formula; symmetry; theory; result; measured
ScOF; Pmmn; r2SCAN+rVV10; volume 11.5 Å³ per atom; ScOF (P21/c): volume = 11.46 Å³/atom (diffraction)
NaZnCl3; C2/c; r2SCAN+rVV10; formation energy -1.69 eV per atom; -
RuV5Te12; C2/m; DFT-HSE06; calculated band gap 0.00 eV; -
Ca2MgSn9; P4/mmm; DFT-r2SCAN; "reflectance (450 nm) 80 %; reflectance (550 nm) 85 %; reflectance (633 nm) 85 %; reflectance (650 nm) 86 %"; -
NaHgMnCl6; C2/c; DFT-HSE06; calculated band gap 2.02 eV; -
C14H12ClIN2O4; P-1; r2SCAN+rVV10; "electrons per atom (filled shells, C 2p) 2.6; band centre from the valence band top (filled shells, C 2p) -4.73 eV; electrons per atom (filled shells, H 1s) 0.7; band centre from the valence band top (filled shells, H 1s) -4.89 eV; electrons per atom (filled shells, O 2p) 4.4; band centre from the valence band top (filled shells, O 2p) -3.47 eV"; -
HoPtSi; Pnma; DFT-r2SCAN; formation energy -1.31 eV per atom; -
ScAl3C3; P6_3/mmc; DFT-r2SCAN; "field gradient Vzz (Sc) -0.157 ×10²¹ V/m²; field gradient's asymmetry (Sc) 0.00; quadrupole coupling size (Sc) 0.834 MHz; highest NQR line (Sc) 0.179 MHz"; -
C12H11NO7; P-1; r2SCAN+rVV10; "mean Bader basin volume (C) 8.9 Å³; mean Bader basin volume (H) 6.0 Å³; mean Bader basin volume (O) 15.8 Å³; mean Bader basin volume (N) 7.2 Å³"; -
LiAgCu2Br4; I-42m; r2SCAN+rVV10; formation energy -0.66 eV per atom; -
Ca2BiHfO6; R3; DFT-r2SCAN; "electron mass (in the ab plane) 3.9 m_e; electron mass (along c) 3.4 m_e"; -
MgZn3; Pmmn; DFT-r2SCAN; "permittivity at 633 nm (ε1) -25; permittivity at 633 nm (ε2) 40"; -
SrIr4Si2; P4_2/mnm; DFT-r2SCAN; resistivity times mean free path along worst axis 26.8 ×10⁻¹⁶ Ω m²; -
V2NiRh; P4/mmm; DFT-r2SCAN; volume 12.5 Å³ per atom; -
TlFe2S3; P2_1/m; DFT-r2SCAN; mean electron effective mass 9.10 electron masses; -
TlGaSb2O8; Cmmm; DFT-r2SCAN; "hole mass (along a) 1.2 m_e; hole mass (along c) 2.7 m_e; hole mass (along b) 3.0 m_e"; -